Simulation summary

[MS1] Ruddlesden–Popper Ba3Hf2S7 (I4/mmm, No. 139), [110], [001] shear strain component = +3.6%: hole effective mass mh* harmonically averaged over directions = 0.833 m_e
[DFT-HSE06] C4 Cr2 Hf3 N1 (R3m, No. 160) (remark: doubtful: it includes the strain energy of another functional's geometry): formation enthalpy = -0.61 eV atom⁻¹
[DFT-HSE06] CuAgAs2O4 (P1): calculated direct band gap = 3.494 eV
[DFT-HSE06] Ba1 Hg1 Si1 (P63/mmc, No. 194): calculated Eg = 0.00 eV
[optB88-vdW] Ba1 Ge1 Rh1 Sr1 (R3m, No. 160) (remark: doubtful: it includes the strain energy of another functional's geometry): formation enthalpy = -0.55 eV atom⁻¹
[PET-OMat-S (machine-learned potential)] vanadium disilicide (VSi2) (I4/mmm, No. 139): V/N = 12.9 Å³ per atom [experiment: VSi2 (P6422): volume 12.82 Å³/atom (diffraction)]
[SG4] Au2 Ba1 S3 Se1 Si1 (P1, No. 1): hole effective mass mh* harmonically averaged over directions = 0.373 m_e
[MACE-MPA-0 (machine-learned potential)] As1 Ta1 Te1 (P4/nmm, No. 129): lowest zone-centre optic mode frequency (negative when imaginary) = 51.16 cm-1